We ran r2SCAN on Ag2Cu3InSn2 in Pm (+1.5% shear strain between [001] and [010]) and found that its density of states within about 0.2 eV of the Fermi level is 0.318 states/eV per atom, its energy relative to the unstrained cell is 0.321 meV/atom and its shear stress is 0.406 GPa.
When Au$_{2}$In in P6$_{3}$/mmc, #194 (under 10 GPa) is calculated with MS2, the density of states within about 0.2 eV of the Fermi level is 0.199 states/eV per atom.
When ordered Na$_{0.5}$Li$_{0.5}$TaO$_{3}$ in Amm2, #38 is calculated with PBE, the formation energy is -2.64 eV/atom.
When ScCu2InO4 in C2/m (+2% biaxial strain in the (010) plane) is calculated with r2SCAN (remark: doubtful), the hole mass (harmonic mean over directions) is 3.880 m_e.
We ran r2SCAN on CeOS in F-43m and found that its volume is 18.7 Å³/atom.
We ran PBE on Co$_{2}$RuO$_{4}$ in Imma, #74 (under uniaxial strain of -2% in the [010] direction) and found that its longest distance from Co to its first shell of neighbours is 1.951 Å and its mean transverse strain is 0.637 %.
We ran PBE on ordered ZnS$_{0.25}$Se$_{0.5}$Te$_{0.25}$ in Pmm2, #25 (under uniaxial strain of +1% in the [100] direction) and found that its hole mass (harmonic mean over directions) is 0.253 m_e.
When zinc-blende VN is calculated with LDA (VWN), the density of states within about 0.2 eV of the Fermi level is 1.053 states/eV per atom, the mean Fermi velocity is 2.319 10⁵ m/s and the largest spin moment on one atom is 0.000 μB.
When CaMg$_{2}$Sb$_{2}$ in P$\bar{3}$m1, #164 is calculated with PBEsol, the elastic constant C33 is 69.13 GPa, the elastic constant C44 is 29.68 GPa, the Poisson's ratio (Hill average) is 0.235, the longitudinal speed of sound in a polycrystal is 4.475 km/s, the transverse speed of sound in a polycrystal is 2.633 km/s and the elastic Debye temperature is 286.6 K. Measurements on CaMg2Sb2 (P-3m1) find a longitudinal speed of sound of 4.33 km/s (polycrystal) and a transverse speed of sound of 2.716 km/s (polycrystal).
When K$_{2}$MnFeF$_{8}$ in P2$_{1}$/c, #14 is calculated with PBE+U, the volume is 15.0 Å³/atom.
We ran EAM (force field) on Ti$_{2}$CoCu in P4/mmm, #123 and found that its bulk modulus is 121 GPa.
When ordered CuGa$_{0.5}$Al$_{0.5}$O$_{2}$ in P$\bar{3}$m1, #164 is calculated with PBEsol, the formation energy is -1.77 eV/atom.
When a sheet of Al4TeSe2S (+1.5% biaxial strain in its plane) is calculated with HSE06@PBE, the calculated smallest direct gap is 2.427 eV.
When Mn$_{2}$Co$_{3}$Ni$_{3}$ in Pmm2, #25 is calculated with r2SCAN, the calculated band gap is 0.00 eV.
When ordered AlP$_{0.6}$As$_{0.4}$ in R3m, #160 is calculated with r2SCAN (remark: doubtful: it includes the strain energy of another functional's geometry), the formation energy is -0.69 eV/atom.
We ran SCAN on GaMn in Pm-3m (remark: not the ground state) and found that its calculated band gap is 0.00 eV.
We ran PET-MAD-S 1.6 (machine-learned potential) on Ga$_{7}$P$_{4}$As$_{3}$ in R3, #146 ((0001) in-plane biaxial strain of +0.5%) and found that its volume is 21.5 Å³/atom.
We ran LDA on ScSbO$_{4}$ in Cmmm, #65 (shear strain of +1.8% between the [001] and [010] directions) and found that its hole mass (harmonic mean over directions) is 1.681 m_e.
We ran PBE on In3Al4P5As2 in Cm (+3.6% shear strain between [001] and [010]) (remark: doubtful) and found that its hole mass (harmonic mean over directions) is 0.258 m_e.
When β-TiPt is calculated with r2SCAN, the density of states within about 0.2 eV of the Fermi level is 1.325 states/eV per atom and the mean Fermi velocity is 4.055 10⁵ m/s.
We ran PBE on ordered Cd$_{0.75}$Zn$_{0.25}$S in P$\bar{4}$3m, #215 (remark: without LO-TO splitting) and found that its highest zone-center phonon frequency is 283 cm-1.
When NaFeN in P6$_{3}$mc, #186 ((10$\bar{1}$0) in-plane biaxial strain of +0.5%) is calculated with PBEsol, the energy relative to the unstrained cell is 0.344 meV/atom and the mean in-plane stress, positive in tension is 0.818 GPa.
We ran PBE on AlTaO$_{4}$ in Pbcn, #60 and found that its lattice constant a is 4.511 Å, its lattice constant b is 11.39 Å, its lattice constant c is 4.805 Å, its density is 7.313 g/cm³ and its mean distance to the nearest neighbour is 1.905 Å. Experiment gives it a = 4.473, b = 11.308, c = 4.775 Å (diffraction, on the paper's own axes) and a density of 7.47 g/cm³ (alumotantite).
When tetragonal WSi$_{2}$ is calculated with PBEsol, the lattice constant a is 3.204 Å, the lattice constant c is 7.820 Å, the density is 9.930 g/cm³, the mean distance to the nearest neighbour is 2.596 Å, the shortest distance from Si to its first shell of neighbours is 2.590 Å and the longest distance from Si to its first shell of neighbours is 2.622 Å. Experimentally, WSi2 (I4/mmm) has a = 3.212, c = 7.88 Å (tetragonal) and a density of 9870 kg/m³ (C11b).